{"compound": "η-Sn4Au", "space_group": "Ccce", "system": "uniaxially strained by +1.6% along [001]", "method": "HSE06", "volume per atom [Å3/atom]": 26, "experimental value": "unstrained Sn4Au (Aea2): volume 24.84 Å³/atom (diffraction)"}
{"compound": "GaSrBa", "space_group": "F-43m", "method": "HSE06", "density of states N(E) averaged over approximately EF ± 0.2 eV [states/eV per atom]": 1.124, "average Fermi velocity [10⁵ m/s]": 2.554, "arithmetic mean of the Voigt and Reuss shear moduli [GPa]": 9.58, "E_Hill [GPa]": 24.55, "elastic tensor component C11 [GPa]": 41.80, "elastic tensor component C12 [GPa]": 7.23}
{"compound": "Sc2GaInN4", "space_group": "R3m", "method": "PBEsol", "lowest ω_opt(Γ) (< 0 if imaginary) [cm-1]": 69.46, "one-third of the trace of the high-frequency dielectric tensor": 7.027, "long-wavelength refractive index n∞ averaged over polarisation directions": 2.651}
{"compound": "VMgAsO2F8", "space_group": "Cm", "method": "r2SCAN+D3(BJ)", "mass per unit volume [g/cm³]": 3.083, "average distance from each atom to its closest neighbor [Å]": 1.740, "lattice parameter a [Å]": 8.390, "b lattice parameter [Å]": 6.259, "unit-cell parameter c [Å]": 7.727, "lattice parameter β (conventional cell) [deg]": 117.5}
{"compound": "Mo9Ti2Ta", "space_group": "Immm", "method": "PET-OMat-S (machine-learned potential)", "arithmetic mean of the Voigt and Reuss shear moduli [GPa]": 77.50, "E_Hill [GPa]": 208.1, "max. Γ phonon freq. (computed cell) [cm-1]": 278.9, "excess enthalpy over a mechanical mixture of Immm TiMo3 and Immm TaMo3 [meV atom⁻¹]": -2.472, "Poisson's ratio νH in the Hill approximation": 0.343, "vL (polycrystal) [km s⁻¹]": 5.719}
{"compound": "Sc4AsP2Te", "space_group": "Cmmm", "method": "PBEsol", "heat of formation [eV atom⁻¹]": -1.4}
{"compound": "AcCsSe2", "space_group": "P6_3/mmc", "system": "ε_biax = +0.8% in the (11-20) plane", "method": "PBEsol", "remark": "without LO-TO splitting", "highest Γ-point phonon frequency [cm-1]": 163}
{"compound": "Si", "space_group": "C2/m", "system": "+2% uniaxial strain along [100]", "method": "PET-OMat-S (machine-learned potential)", "energy difference ΔE with respect to the unstrained lattice [meV atom⁻¹]": 3.126, "stress along the uniaxial loading direction (positive for tension) [GPa]": 2.372}
{"compound": "Hf2CSb", "space_group": "P6_3/mmc", "method": "PBEsol", "lowest ω_opt(Γ) (< 0 if imaginary) [cm-1]": 59.12, "e-ph resistivity at 300 K (I ∥ ab) [μΩ-cm]": 16.11, "phonon contribution to the c-axis resistivity at 300 K [μΩ-cm]": 28.80, "electron-phonon mass enhancement parameter λ": 0.462, "electron mean free path (EMFP) at 300 K [nm]": 6.811}
{"compound": "Cu3ScLuLa", "space_group": "I4/mmm", "method": "PBEsol", "volume per atom [Å3/atom]": 19}
{"compound": "Pt2Cu3Al3", "space_group": "P-62m", "system": "on the lattice of Ni2Cu3Al3", "method": "HSE12s", "density of states N(E) averaged over approximately EF ± 0.2 eV [states/eV per atom]": 0.198}
{"compound": "CuC2NH2Br", "space_group": "P-1", "system": "-1.2% biaxial strain in the (010) plane", "method": "HLE16", "computed lowest direct band-gap energy E_dir [eV]": 1.482}
{"compound": "In2ScRbCl6", "space_group": "R3", "method": "PBEsol", "heat of formation [eV atom⁻¹]": -1.6}
{"compound": "Mg2Cd2SSe3", "space_group": "Amm2", "method": "PET-MAD-S 1.6 (machine-learned potential)", "volume per atom [Å3/atom]": 27}
{"compound": "KSbTe2", "space_group": "R-3m", "method": "PBEsol+D3(BJ)", "computed lowest direct band-gap energy E_dir [eV]": 1.172}
{"compound": "Au2Ag3", "space_group": "C2/m", "method": "r²SCAN", "volume per atom [Å3/atom]": 17}